Calculated properties

HSE06 predicts that a neutral Zn vacancy (site 3 of 6) in Zn6SeTe5 (Cm) (36-atom cell) (remark: doubtful: the run may have ended in a false, metastable or unconverged electronic or spin state) has a theoretical widest band gap in the vicinity of the Fermi level of 1.782 eV and a theoretical HOMO-LUMO gap of 0.000 eV.
N12-SX predicts that N substituting for O (2-fold site) in CsFeS2O8 (P-3) (4.17% N) (remark: not the ground state) has a theoretical widest band gap in the vicinity of the Fermi level of 2.442 eV, a theoretical HOMO-LUMO gap of 2.442 eV, a cell spin magnetic moment of 14 μ_B and a maximum site-projected spin moment of 4.207 μ_B.
HISS gives Ca3TeO6 (P21/c) a theoretical widest band gap in the vicinity of the Fermi level of 6.827 eV and a theoretical HOMO-LUMO gap of 6.827 eV.
r2SCAN predicts that K1 Rb1 Se5 (Cm, no. 8) has a theoretical widest band gap in the vicinity of the Fermi level of 1.078 eV and a theoretical HOMO-LUMO gap of 1.078 eV.
PBEsol gives Ag substituting for Cd (next to 4 S) in CdZn2S2Se (Cm) (1 in 6) a theoretical widest band gap in the vicinity of the Fermi level of 1.102 eV and a theoretical HOMO-LUMO gap of 0.000 eV.
r2SCAN gives a Si_Te center in Bi2 O2 Te1 (I4/mmm, no. 139) (1 out of 5) a theoretical widest band gap in the vicinity of the Fermi level of 0.521 eV and a theoretical HOMO-LUMO gap of 0.521 eV.
DD-PBE0 gives a Mg_Ca center (site 1 of 2) in Ag1 Br6 Ca2 Na1 (R3, no. 146) (1 out of 6) a theoretical widest band gap in the vicinity of the Fermi level of 5.536 eV and a theoretical HOMO-LUMO gap of 5.536 eV.
r2SCAN predicts that a Ga_Cd center in Cd1 H2 O2 (Cm, no. 8) (1 out of 6) has a theoretical widest band gap in the vicinity of the Fermi level of 2.251 eV and a theoretical HOMO-LUMO gap of 0.000 eV. Measurements on Cd1 H2 O2 (P-3m1) find a band gap of 4.45 eV (nanostructure, 40 nm, optical absorption).
r2SCAN predicts that Ba2 H2 S1 (P-3m1, no. 164) has a theoretical widest band gap in the vicinity of the Fermi level of 2.440 eV and a theoretical HOMO-LUMO gap of 2.440 eV.
r²SCAN+rVV10+SOC gives Sn substituting for Ge in SrGeP2O8 (C2/m) (1 in 4) a theoretical widest band gap in the vicinity of the Fermi level of 5.001 eV and a theoretical HOMO-LUMO gap of 5.001 eV.
HSE06 gives a neutral Al-on-In antisite (site 2 of 2) in Sc3In2AlN6 (Pmm2) (48-atom cell) a theoretical widest band gap in the vicinity of the Fermi level of 2.470 eV and a theoretical HOMO-LUMO gap of 2.470 eV.
PBEsol gives a neutral v_V center in Bi1 O5 Sr1 V1 (P-1, no. 2) (supercell size: 32 atoms) (remark: doubtful) a theoretical widest band gap in the vicinity of the Fermi level of 1.707 eV.